DFT results

Formula; Symmetry; Theory; Incompressibility [GPa]; measured
BaCaCdAs2; Cmc21, #36; r²SCAN+rVV10; 47; -
WMoTe3Se; P-6m2, #187; r²SCAN+rVV10; 43; -
Y6SeO12; R-3, #148; r2SCAN meta-GGA; 156; -
Ba4Ir3Ag; Pm, #6; r2SCAN meta-GGA; 44; -
Ca2Au2SbAs; P3m1, #156; r2SCAN meta-GGA; 58; -
B-type aluminum metaphosphate; -; r2SCAN meta-GGA; 62; -
ZrZn2In; P4/mmm; r2SCAN meta-GGA; 102; -
Ca2ScMoO6; C2/m, #12; r²SCAN+U; 166; -
Pr2PdGa12; P4/nbm, #125; r2SCAN meta-GGA; 78; -
CsYZnSe3; Cmcm, #63; r²SCAN+rVV10; 29; -
NiAl2Se4; R-3m, #166; r²SCAN+rVV10; 39; -
TiNbRu; Cmcm; r2SCAN meta-GGA; 207; -
ScSe; P63/mmc; r2SCAN meta-GGA; 83; -
SrCeP2; R-3m, #166; r²SCAN+rVV10; 68; -
NiMnPdS4; Imma; r2SCAN meta-GGA; 98; -
ordered Ta0.5Nb1.5Ga; Cmmm, #65; r2SCAN meta-GGA; 173; -
Sr2MnTiO6; P4/mmm, #123; r²SCAN+U; 188; -
Ti2CoGa; P4/mmm, #123; r2SCAN meta-GGA; 144; -
BaTi2As2O; P4/mmm, #123; r2SCAN meta-GGA; 80; -
Zr9Al4O3; P63/mmc, #194; r2SCAN meta-GGA; 139; -
Y6ZnAl5; Cmmm; r2SCAN meta-GGA; 66; -
YMgTl; P-62m; r2SCAN meta-GGA; 60; -
C8H12ClCu; P-1; r²SCAN+rVV10; 10; -
CaRu2GeAs; I4mm, #107; r2SCAN meta-GGA; 114; -
Na2Mg2RuH8; Pbam, #55; r2SCAN meta-GGA; 44; -
Ca3RhGa3Ge2; P-62m, #189; r2SCAN meta-GGA; 70; -
monoclinic Rb2KScF6; -; r2SCAN meta-GGA; 38; -
rhombohedral perovskite cesium germanium bromide; -; r²SCAN+rVV10; 15; -
double perovskite Ca2TiSiO6; -; r2SCAN meta-GGA; 218; bulk modulus 188 GPa (ultrasonic interferometry)
B-type lutetium oxide; -; r2SCAN meta-GGA; 171; Lu2O3 (Ia-3): bulk modulus 161 GPa (powder, sonic resonance)
Pd6S; P-31c; r2SCAN meta-GGA; 154; -
Rh2O3(II)-type indium oxide; -; r2SCAN meta-GGA; 183; In2O3 (Ia-3): bulk modulus 194 GPa (powder, XRD equation of state)